## Pb₅Si₃ (space group Cm, no. 8)
r²SCAN results
volume: 33 Å³/atom

## BaNi₂Pb₂O₇ (space group I4/mmm, no. 139)
HSE results
remark: not the ground state
volume: 13 Å³/atom

## cubic distrontium silicide
GGA-PBEsol results
volume: 36 Å³/atom
lab value: Sr2Si (Pnma): volume 33.35 Å³/atom (diffraction)

## In₂BBi₃ (space group Cm, no. 8)
optB88-vdW results
volume: 28 Å³/atom